Calculated properties

formula	symmetry	system	method	remark	result	observed
YNi3Mn2	P6/mmm	-	HSE06	-	lowest ω_opt(Γ) (< 0 if imaginary) -29.73 cm^-1	-
NbPtS3Se	Pm	-	HSE06+D3(BJ)	-	calculated band gap 0.00 eV	-
Li2CdSnBr6	R3, #146	ε_biax = +1.5% in the (10-10) plane, all other strains zero	GGA-PBEsol	-	calculated band gap 2.35 eV	-
CsRbZnSe	F-43m	-	revM11	-	calculated band gap 6.77 eV	-
Sn2Ge4SeTe5	P3m1, #156	-	GGA-PBEsol	-	a 4.210 Å; cell length c 21.13 Å; crystal density 6.375 g/cm³; average nearest-neighbour interatomic distance 2.879 Å	-
La5Te	P4/mmm	-	GGA-PBEsol	without LO-TO splitting	highest optical phonon frequency at Γ 130 cm^-1	-
L12 MnNi3	-	-1% axial strain in the [001] direction	HISS	-	volume 11.6 Å³/atom	unstrained MnNi3 (Pm-3m): volume = 11.60 Å³/atom (diffraction)
BaB2ZrS3O3	P1, #1	-	GGA-PBEsol	-	θ_D^el 346.0 K	-
TaMo5	Cmmm	at 15 GPa	r²SCAN	-	a 4.408 Å; b-axis length 9.357 Å; cell length c 4.414 Å; crystal density 12.05 g/cm³; average nearest-neighbour interatomic distance 2.690 Å; shortest Mo–neighbor distance in the first coordination shell 2.677 Å	-
chalcopyrite cadmium tin phosphide	-	-	PET-OMAD-S (machine-learned potential)	-	volume 25.0 Å³/atom	-
Rb2Au2Se3S	Amm2	-	GGA-PBEsol	-	hole eff. mass (directional harmonic avg.) 3.936 m_e; modulus of rigidity (Hill average) 11.70 GPa; Young's modulus (Voigt–Reuss–Hill average) 30.06 GPa; highest Γ-point phonon frequency of the simulation cell 309.4 cm^-1; alloy formation enthalpy from the P4/mbm parent compounds RbAuS2 and RbAuSe2 3.082 meV per atom; polycrystalline Poisson's ratio ν (Hill average) 0.285	-
ordered Zn0.5Cd0.5P2	Pc, #7	-	HSE06	-	calculated band gap 2.15 eV	-
ordered In0.25Ga0.75Sb	Pm, #6	-	MACE-MPA-0+D3(BJ) (machine-learned potential)	-	volume 30.1 Å³/atom	-
SrLi6F8	R-3, #148	-	GGA-PBEsol	-	m_e* 0.69 m_e	-
alpha-arsenic tritelluride	-	-1.5% axial strain in the [001] direction	r2SCAN+D3(BJ)	-	calculated minimum vertical band gap 0.635 eV	unstrained As2Te3 (C2/m): band gap = 1.0 eV (298 K)
Sn3Ge4C	P3m1, #156	-1% axial strain in the [0001] direction	r²SCAN	-	volume 23.9 Å³/atom	-
DyWO4	Cmmm, #65	-	r²SCAN	-	net magnetization 0.67 μ_B/atom	-
Mg2ZnO3	Immm, #71	-	r²SCAN	-	formation enthalpy -2.06 eV/atom	-
CaVO2H	P4/mmm, #123	-	SevenNet-l3i5 (machine-learned potential)	not the ground state; doubtful: it relaxed to a cell whose proportions differ from the given one's by over 8%	lowest ω_opt(Γ) (< 0 if imaginary) -385.1 cm^-1	-
wurtzite Si0.5Ge0.5	P6_3mc, #186	at a pressure of 6 GPa	PBEsol on HSE06 bands + spin-orbit coupling	doubtful: the k-mesh, or the interpolation on it, may be too coarse	direction-averaged hole drift mobility at 300 K 6923 cm2/V·s; hole mobility in the ab plane at 300 K 8903 cm2/V·s; out-of-plane (c-axis) hole mobility at 300 K 2963 cm2/V·s	-
tetragonal barium molybdate	-	biaxially strained by -0.75% in the (001) plane	AM05	-	calculated minimum vertical band gap 4.130 eV	unstrained BaMoO4 (scheelite, I41/a): optical gap = 4.47 eV (powder, ball-milled 30 min at 850 rpm, crystallite size 27 nm, UV-Vis absorption)
Cd6Te5Se	Cm, #8	biaxially strained by +0.75% in the (010) plane	HSE06	-	calculated minimum vertical band gap 1.290 eV; elastic strain energy 0.776 meV per atom; average in-plane stress (tensile positive) 0.486 GPa	-
CaCu3B	P4mm, #99	-	r2SCAN+rVV10	-	formation enthalpy -0.05 eV/atom	-
Y2PtP	Amm2, #38	-	GGA-PBEsol	-	bulk modulus B 110 GPa	-
ordered Cs2SiAs0.5P1.5	Cm, #8	-	r2SCAN+D4	doubtful: it includes the strain energy of another functional's geometry	formation enthalpy -0.60 eV/atom	-
SrRhGe3	I4mm, #107	at a pressure of 2.5 GPa	rev-vdW-DF2	-	DOS near E_F (about ±0.2 eV) 0.344 states/eV per atom	-
Y2Ru3Pt	R-3m, #166	-	r²SCAN	-	single-crystal elastic constant C33 275.3 GPa; single-crystal elastic constant C44 73.98 GPa; polycrystalline Poisson's ratio ν (Hill average) 0.344; polycrystalline longitudinal sound velocity 5.000 km/s; polycrystalline shear wave velocity 2.435 km/s; θ_D^el 311.6 K	-
K2Na2OSe	P4mm	+0.8% biaxial strain in the (100) plane	vdW-DF-cx	-	volume 23.0 Å³/atom	-
LiHg2AlSe4	I-4, #82	ε_biax = +3% in the (110) plane, all other strains zero	WC	-	calculated band gap 0.71 eV	-
AgAuICl	Cm, #8	-	SevenNet-0 (machine-learned potential)	-	lowest ω_opt(Γ) (< 0 if imaginary) 25.56 cm^-1	-
ordered PbSi0.25Ge0.75	R3m, #160	-	MACE-MPA-0 (machine-learned potential)	-	single-crystal elastic constant C44 1.91 GPa; polycrystalline Poisson's ratio ν (Hill average) 0.435; polycrystalline longitudinal sound velocity 2.357 km/s; polycrystalline shear wave velocity 0.801 km/s; θ_D^el 85.84 K	-
ordered Sr0.5Ca0.5Cu	Fm-3m, #225	-	PET-MAD-S 1.6 (machine-learned potential)	-	lowest ω_opt(Γ) (< 0 if imaginary) 75.27 cm^-1	-